First-principles data

At the HSE06+D3(BJ) level, C<sub>2</sub>H<sub>18</sub>ZnN<sub>2</sub>O<sub>12</sub>S<sub>2</sub> (P-1) (at 1 GPa) shows a computed smallest direct gap of 7.476 eV. According to r²SCAN, Ca3Mn2CoRu3As6 (F222) (remark: doubtful) has a density of states within about 0.4 eV of the Fermi level of 0.474 states/eV per atom, a spin polarisation near the Fermi level of -0.51 % and a largest spin moment on one atom of 3.001 μB. According to r2SCAN+D3(BJ), C2H7N3O2 (P-1) (+1.2% biaxial strain in the (010) plane) has an energy relative to the unstrained cell of 0.187 meV/atom and a mean in-plane stress, positive in tension of 0.354 GPa. In experiments on MnS (F-43m), the volume is 21.95 Å³/atom (diffraction). According to SevenNet-l3i5 (machine-learned potential), MnS (R-3m) has a volume of 16.8 Å³/atom. According to RPA@r2SCAN, CaZrN2 (P4/nmm) has a formation energy of -1.40 eV/atom. According to HSEsol, CoTaSc<sub>2</sub> (Imm2) has a density of states within about 0.2 eV of the Fermi level of 0.459 states/eV per atom and a mean Fermi velocity of 4.544 10⁵ m/s. According to HSE06, cubic perovskite NbCaO<sub>3</sub> (Pm-3m) has a formation energy of -2.77 eV/atom. According to r²SCAN, MoCs<sub>3</sub>O<sub>3</sub>Cl<sub>3</sub> (R3) has a volume of 28.3 Å³/atom.